Calculated properties

α-GeTe [R3m] was studied in DFT-PBEsol, where its a equals 4.156 Å, its unit cell dimension c equals 10.43 Å, its density ρ equals 6.397 g/cm^3, its average nearest-neighbour interatomic distance equals 2.831 Å and its separation of the closest pair of atoms equals 2.831 Å. As measured, it has a = 4.156, c = 10.663 Å (rhombohedral) and a density of 6.14 g/cm³. Within DFT-PBEsol, P substituting for Ge (site 1 of 2) in Si3CGe2 [P3m1] (1 in 8) is found to have an a of 3.614 Å, a unit cell dimension c of 9.005 Å, an average bond length at the dopant site (4 nearest neighbors) of 2.287 Å and a ΔV_atom/V_atom of -1.718 %. An Y atom occupying a Gd lattice site (YGd) (site 2 of 2) in cubic gadolinia [Ia-3] (sublattice concentration 1/16) was studied in DFT-PBEsol, where its a equals 10.71 Å, its average bond length at the dopant site (6 nearest neighbors) equals 2.280 Å and its ΔV_atom/V_atom equals -0.304 %. A Na atom occupying a Li lattice site (NaLi) in tetragonal MgLi6Cl8 [I4/mmm] (sublattice concentration 1/12) was studied in DFT-PBEsol, where its a equals 7.255 Å, its unit cell dimension c equals 10.26 Å, its average bond length at the dopant site (6 nearest neighbors) equals 2.668 Å and its ΔV_atom/V_atom equals 2.715 %. Within DFT-PBEsol, triclinic SnSi2Ge3 [P1] is found to have an a of 4.051 Å, a b of 7.053 Å and a unit cell dimension c of 10.72 Å. Within DFT-PBE, an In atom occupying a Si lattice site (InSi) in hexagonal TaSiC2 [P63mc] (sublattice concentration 1/8) is found to have an a of 3.263 Å, a unit cell dimension c of 11.11 Å, an average bond length at the dopant site (4 nearest neighbors) of 2.192 Å and a ΔV_atom/V_atom of 2.727 %. Sb substituting for Mo (site 2 of 2) in ZrNbMo2S8 [P3m1] (1 in 6) was studied in PBE+D3(BJ), where its a equals 3.337 Å, its unit cell dimension c equals 23.81 Å, its average bond length at the dopant site (6 nearest neighbors) equals 2.641 Å and its ΔV_atom/V_atom equals 2.835 %. Within DFT-PBE, In2BPAs2 [I-4m2] is found to have an a of 3.917 Å and a unit cell dimension c of 17.72 Å. Within DFT-r2SCAN, In2Ga3Sb5 [P1] is found to have an a of 4.458 Å, a b of 4.458 Å and a unit cell dimension c of 18.42 Å. Within DFT-PBE, tetragonal MnCaSi [P4/nmm] is found to have an a of 3.937 Å, a unit cell dimension c of 7.745 Å, a density ρ of 3.405 g/cm^3, an average nearest-neighbour interatomic distance of 2.600 Å and a separation of the closest pair of atoms of 2.393 Å. Measurements on MnCaSi (P4/nmm) find a = 4.194 Å (300 K, powder X-ray diffraction). A (111) film of Pd (about 9 Å thick) was studied in DFT-PBEsol, where its a equals 2.738 Å, its average nearest-neighbour interatomic distance equals 2.738 Å and its thickness d from the bottommost to the topmost atom equals 6.742 Å. Within rev-vdW-DF2, an As atom occupying a S lattice site (AsS) (site 4 of 4) in trigonal SnHfS4 [P3m1] (with 6.25% arsenic) is found to have an a of 3.642 Å, a unit cell dimension c of 11.95 Å, an average bond length at the dopant site (3 nearest neighbors) of 2.735 Å and a ΔV_atom/V_atom of 0.827 %. Ge substituting for P in Ga2NP [P3m1] (1 in 9) was studied in DFT-PBEsol, where its a equals 3.490 Å, its unit cell dimension c equals 5.907 Å, its average bond length at the dopant site (4 nearest neighbors) equals 2.347 Å and its ΔV_atom/V_atom equals 0.396 %. A (11-20)-oriented film of AlGaSr (film thickness ~11 Å) was studied in DFT-PBEsol, where its a equals 4.715 Å, its b equals 7.606 Å, its average nearest-neighbour interatomic distance equals 2.816 Å and its thickness d from the bottommost to the topmost atom equals 8.822 Å. Within PBE+D3(BJ), an I atom occupying a S lattice site (I_S) in hexagonal VMoS2Se2 [P-6m2] (sublattice concentration 1/8) is found to have an a of 3.230 Å, a unit cell dimension c of 12.43 Å, an average bond length at the dopant site (3 nearest neighbors) of 2.710 Å and a ΔV_atom/V_atom of 4.436 %. tetragonal SnPb4Se5 [I4/mmm] was studied in DFT-PBEsol, where its a equals 4.292 Å, its unit cell dimension c equals 30.36 Å, its density ρ equals 7.973 g/cm^3, its average nearest-neighbour interatomic distance equals 3.014 Å and its separation of the closest pair of atoms equals 2.972 Å. Within DFT-PBEsol, a Ga atom occupying a Si lattice site (GaSi) in orthorhombic ruthenium monosilicide [P212121] (+1.5% biaxial strain in the (001) plane, 1/16 doping) is found to have an a of 4.627 Å, a b of 4.760 Å, a unit cell dimension c of 4.760 Å, an average bond length at the dopant site (13 nearest neighbors) of 2.731 Å and a ΔV_atom/V_atom of 0.198 %. A Bi atom occupying a Zn lattice site (BiZn) in tetragonal ZnBeO2 [I-42d] (sublattice concentration 1/8) was studied in DFT-PBEsol, where its a equals 4.364 Å, its unit cell dimension c equals 7.948 Å, its average bond length at the dopant site (4 nearest neighbors) equals 2.220 Å and its ΔV_atom/V_atom equals 5.112 %. Within DFT-PBEsol, In substituting for Si in MoSiC2 [R3m] (1 in 7) is found to have an a of 3.146 Å, a unit cell dimension c of 16.55 Å, an average bond length at the dopant site (4 nearest neighbors) of 2.200 Å and a ΔV_atom/V_atom of 2.963 %. tetragonal Al5P4As [I-4m2] was studied in DFT-PBEsol, where its a equals 3.902 Å and its unit cell dimension c equals 27.58 Å. Within DFT-PBEsol, a Ni atom occupying a Pd lattice site (NiPd) in monoclinic Pd2Pt3 [C2/m] (sublattice concentration 1/12) is found to have an a of 8.655 Å, a b of 3.888 Å, a unit cell dimension c of 6.130 Å, an average bond length at the dopant site (12 nearest neighbors) of 2.714 Å and a ΔV_atom/V_atom of -0.787 %. trigonal niobium subcarbide [P-3m1] was studied in DFT-PBE, where its a equals 3.135 Å, its unit cell dimension c equals 4.986 Å, its density ρ equals 7.738 g/cm^3, its average nearest-neighbour interatomic distance equals 2.197 Å and its separation of the closest pair of atoms equals 2.197 Å. In the lab, Nb2C (P-3m1) shows a = 3.128, c = 4.974 Å (Mo2C type, pseudohexagonal) and a density of 7.85 g/cm³ (Mo2C type, x-ray). A Zr atom occupying a Hf lattice site (ZrHf) in orthorhombic TiHfSrPbO6 [Pmm2] (sublattice concentration 1/4) was studied in DFT-PBEsol, where its a equals 5.617 Å, its b equals 5.640 Å, its unit cell dimension c equals 4.165 Å, its average bond length at the dopant site (6 nearest neighbors) equals 2.078 Å and its ΔV_atom/V_atom equals 0.301 %. Within DFT-r2SCAN, As substituting for Si in Ta4C3Si [P63/mmc] (25% As) is found to have an a of 3.191 Å, a unit cell dimension c of 22.55 Å, an average bond length at the dopant site (6 nearest neighbors) of 2.647 Å and a ΔV_atom/V_atom of 0.357 %.